Calculated properties

When ordered InSb₀.₂₅As₀.₇₅ [No. 215] is calculated with HSE, the theoretical energy gap is 0.21 eV.

When Na2SiN2 [Ibam] is calculated with r²SCAN+rVV10, the mass per unit volume is 2.76 g cm⁻³, the energy relative to the most stable decomposition products is -19 meV atom⁻¹ and the E_coh is 4.15 eV atom⁻¹.

We ran r²SCAN on FeW₂N₅ [No. 20] and found that its average volume per atom is 15.6 Å³/atom.

We ran r²SCAN on AgPdF₄ [No. 14] and found that its theoretical direct band gap is 0.32 eV.

When LiIrAs [No. 129] is calculated with r²SCAN, the mass per unit volume is 9.35 g cm⁻³, the energy relative to the most stable decomposition products is 4 meV atom⁻¹, the E_coh is 4.40 eV atom⁻¹ and the total DOS at the Fermi energy is 0.54 per eV per atom.

When Eu₂PtAsCl [No. 160] is calculated with r²SCAN, the largest local moment is 6.86 Bohr magnetons, the magnetic polarization J is 1.32 T, the magnitude of the spin polarisation P at the Fermi energy is 74 % and the energy advantage of parallel spin alignment over the best alternative arrangement is 8 meV per magnetic atom.

When LiCuGe₃Te₄ [No. 160] is calculated with HSE, the theoretical direct band gap is 1.07 eV.

When ScCo₃B₂ [No. 191] is calculated with GGA-PBE, the G-modulus is 131.5 GPa and the Young's modulus is 330 GPa.

When NbIn₈S [No. 164] is calculated with r²SCAN, the average volume per atom is 24.7 Å³/atom.

When HfZrO2F4 [Imm2] is calculated with r²SCAN, the formation energy per atom is -3.90 eV atom⁻¹.

We ran r²SCAN on lithium orthosilicate [No. 8] and found that its formation energy per atom is -2.50 eV atom⁻¹. In the lab, Li4SiO4 (P21/m) shows a formation enthalpy of -552.5 kcal/mol (298 K, crystalline, from the elements).

We ran r²SCAN+rVV10 on Au2SbS2 [C2/m] and found that its mass per unit volume is 7.95 g cm⁻³, its energy relative to the most stable decomposition products is 34 meV atom⁻¹ and its E_coh is 3.46 eV atom⁻¹.

We ran PBEsol+DMFT at 600 K, paramagnetic on Cu₂MgO₄ [No. 12] (double counting: following, kelvin: 600) and found that its energy gap from paramagnetic DMFT is 0.0 eV, its DMFT mass renormalization is 3.0, its DMFT Sommerfeld coefficient Cel/T per formula unit is 46.3 mJ/(mol K²), its maximum persistent local magnetic moment along one axis in the paramagnetic state (DMFT) is 0.8 Bohr magnetons and its highest DMFT-calculated instantaneous local moment along the quantization axis is 1.14 Bohr magnetons.

When Rb₂CuSb [No. 12] is calculated with HSEsol, the theoretical energy gap is 1.46 eV.

We ran BEEF-vdW on LiSc₂Ge [No. 225] and found that its average volume per atom is 18.4 Å³/atom.

We ran r²SCAN on NbCo₄Be₂Si₂ [No. 129] and found that its net magnetic moment μ is 0.00 μ_B/atom.

We ran G0W0 with the Bethe-Salpeter equation (from r²SCAN) on lithium metaborate [No. 92] and found that its theoretical optical gap E_opt from G_0W_0 plus the Bethe-Salpeter equation is 10.12 eV, its lowest G₀W₀-BSE excitation energy at Q = 0 is 10.12 eV and its theoretical excitonic binding energy entering the optical bandgap is 1.08 eV. When LiBO2 (P21/c) is measured, the optical gap is 7.56 eV (vacuum-UV transmission cutoff).

When Co₂OF₃ [No. 4] is calculated with r²SCAN+U, the formation energy per atom is -1.97 eV atom⁻¹.

We ran r²SCAN+rVV10 on KSrTiRuO₆ [No. 216] and found that its magnetic polarization J is 0.00 T.

When Rb₂LiCoF₆ [No. 166] is calculated with r²SCAN+U, the theoretical direct band gap is 2.13 eV.

We ran GGA-PBEsol on LaPdO₃ [No. 167] and found that its mass per unit volume is 7.75 g cm⁻³ and its total DOS at the Fermi energy is 0.42 per eV per atom.

We ran GGA-PBE on AgInP₂Se₆ [No. 163] and found that its mass per unit volume is 4.45 g cm⁻³, its energy relative to the most stable decomposition products is -21 meV atom⁻¹ and its E_coh is 2.99 eV atom⁻¹.

When PbNb(BF₄)F₆ [No. 1] is calculated with r²SCAN+rVV10, the static dielectric constant is 8.5.

When BiIrSe [No. 14] is calculated with HSE, the theoretical energy gap is 0.00 eV.